First-principles data

Crystal & Symmetry & System & experiment & Functional & Remark & Result \\
\hline
Ca3Y4S8 & C2/m & - & - & r²SCAN & - & modulus of elasticity in shear 46 GPa; modulus of elasticity in tension 113 GPa \\
Hf4Co2In3Ga2 & P2/m & - & - & r²SCAN & - & maximum atomic magnetic moment μ_max 0.88 Bohr magnetons; saturation magnetization 0.00 T; absolute spin polarisation at the Fermi level 0.00 %; energy advantage of parallel spin alignment over the best alternative arrangement -20 meV per magnetic atom \\
K2Ga4O7 & P-31m & - & - & an optimally tuned hybrid (PBE-based, with a spin-orbit correction) & - & theoretical difference between the minimum direct gap and the fundamental gap with the optimally tuned hybrid functional 0.04 eV \\
HfPtGa & P-62c & - & - & r²SCAN & - & ΔE_f -1.04 eV per atom \\
Sc3ZnGa2 & P-3m1 & (10-10) surface & - & r²SCAN & - & γ_surf 1.44 J/m2 \\
SnV2O7 & Pa-3 & - & - & r²SCAN+rVV10 & - & elongation of the equilibrium morphology 1; flatness of the Wulff polyhedron 1; Wulff area ratio A_{hkl}/A_total for the dominant form 100 %; average surface energy of the equilibrium crystal shape 0.66 J/m2; nanoparticle formation energy (size 5 nm) -2.204 eV per atom; sphericity of the equilibrium crystal shape 0.806 \\
Fe5Si2B & I4/mcm & - & - & GGA-PBEsol & - & bulk modulus 214 GPa \\
TbRhSn & P-62m & (11-21) surface & - & r²SCAN & - & γ_surf 1.19 J/m2 \\
GeSi2O6 & C2 & - & - & r²SCAN & - & atomic volume 12.9 Å^3/atom \\
Ba3Sn13O16 & P-6 & no spin & - & r²SCANh & - & theoretical direct gap E_g^dir 2.59 eV; D_calc 6.03 g/cm^3 \\
SrAu2SiSe4 & C2221 & - & - & r²SCAN+rVV10 & - & ΔE_f -0.79 eV per atom \\
body-centered cubic Ag & - & no spin & Ag (Fm-3m): volume 16.87 Å³/atom (diffraction) & r²SCAN & - & atomic volume 17.4 Å^3/atom \\
CaIrP & I41md & - & - & r²SCAN & - & modulus of elasticity in shear 44 GPa; modulus of elasticity in tension 118 GPa \\
Zr16GaSi7 & I422 & - & - & r²SCAN & - & atomic volume 19.5 Å^3/atom \\
TiTc (211) & Pm-3m & - & - & r²SCAN & - & γ_surf 2.84 J/m2 \\
Zr5Hg3 & P4/mmm & - & - & r²SCAN & the magnetic order is undecided & net magnetic moment μ 0.05 Bohr magnetons per atom \\
NiGe53 & F-43m & - & - & r²SCAN & - & net magnetic moment μ 0.00 Bohr magnetons per atom \\
CrAl15Sb12As4 & R3m & - & - & r²SCAN+rVV10 & - & net magnetic moment μ 0.00 Bohr magnetons per atom \\
Ag2GaBSe4 (101) & I-4 & - & - & band alignment in G0W0 (on r²SCAN's bands) & from the mean of two faces 0.4 eV apart & G0W0 ionization potential 6.39 eV; G0W0 electron affinity 4.33 eV \\
Pd3Bi2S2 & C2/m & - & - & r²SCAN & - & bulk modulus 60 GPa \\
Sr2Zr7O16 & R-3 & Zn interstitial & - & r²SCAN, against HSE06's band edges & - & donor energy level below the bottom of the conduction band 1.34 eV; depth of the deepest CTL from the closest band edge 1.34 eV \\
Rb2MgO2 (110) & Ibam & - & - & r²SCAN+rVV10 & - & semilocal ionisation potential IP = E_vac − E_V 1.58 eV; CBM depth below vacuum (semi-local functional) -1.65 eV \\
AgCuSe2 & P21/c & neutral Ag vacancy & - & r²SCAN & - & change in total supercell magnetisation on introducing a vacancy 0.00 Bohr magnetons \\
stannite CuZn2GaS4 & - & - & - & HSE06 with spin-orbit coupling where it matters, averaged at 300 K, over all directions & - & direction-averaged hole mass from HSE06 0.95 m₀ \\
HfTiInN & P-3m1 & - & - & r²SCAN+rVV10 & - & ΔE_f -1.21 eV per atom \\
NbZn5 (131) & Cmmm & - & - & learned potential, on a structure that it relaxed and DFT didn't & - & CO adsorption energy E_ads by machine-learned force field (MLFF-optimised geometry, not re-optimised with DFT) -1.78 eV \\
Ca4MgFe8O17 & P1 & - & - & r²SCAN+U+rVV10 & - & bulk modulus 157 GPa \\
Al32N & P-43m & no spin & - & r²SCAN & - & atomic volume 15.8 Å^3/atom \\
Ba7RhTa16O48 & P-31m & - & - & GGA-PBEsol & - & D_calc 7.26 g/cm^3; energy above the lowest-energy combination of other phases 73 meV atom⁻¹ \\
CaBi2Te4 & R-3m & - & - & r²SCAN+rVV10 & - & D_calc 6.65 g/cm^3; energy above the lowest-energy combination of other phases 24 meV atom⁻¹; E_coh per atom 3.17 eV per atom \\
FeCoB (100) & Fmmm & slab: large & - & RPBE & - & RPBE adsorption energy of H -0.47 eV; RPBE adsorption energy of N -0.55 eV; RPBE adsorption energy difference E_ads(H) − E_ads(N) 0.085 eV \\
ScAgPo2 & P3m1 & - & - & r²SCAN+rVV10 & - & net magnetic moment μ 0.00 Bohr magnetons per atom \\